Within PBEsol, Mo7CrN8 (space group P3m1) (under biaxial strain of +3.6% in the (0001) plane) is found to have a volume per atom of 10.1 Å³ per atom.
SbNbS4 (space group I-4) was studied in MACE-MPA-0 (machine-learned potential), where its volume per atom equals 30.6 Å³ per atom.
Within PBEsol, Hg2SeTe (space group R3m) (at 6 GPa) is found to have a volume per atom of 28.7 Å³ per atom.
Within GFN1-xTB (tight binding), ordered In0.2Ga0.8As (space group R3m) is found to have a volume per atom of 24.2 Å³ per atom.
Within r²SCAN, ordered Sc0.5Al0.5N (space group Cm) is found to have a volume per atom of 9.9 Å³ per atom.
ordered K0.5Li0.5NbO3 (space group R32) was studied in MACE-MPA-0 (machine-learned potential), where its volume per atom equals 12.5 Å³ per atom.
In4Cl3Br (space group P4/mmm) was studied in optB88-vdW, where its volume per atom equals 28.4 Å³ per atom.
Within PBE+D3(BJ), Al3B3N5P (space group P3m1) (at 2 GPa) is found to have a volume per atom of 9.4 Å³ per atom.
ZrTi3O8 (space group C222) (+1% uniaxial strain along [001]) was studied in PBE, where its volume per atom equals 12.4 Å³ per atom.
Within BLYP, Ti2PtNiSi2 (space group Pmn21) is found to have a volume per atom of 14.9 Å³ per atom.
Within PBEsol, tetragonal rutile vanadium dioxide is found to have a volume per atom of 9.6 Å³ per atom. In the lab, it shows a volume of 9.77 Å³/atom (diffraction).
Within PBE, InAlAsN (space group Pmm2) (under biaxial strain of +0.75% in the (001) plane) is found to have a volume per atom of 18.9 Å³ per atom.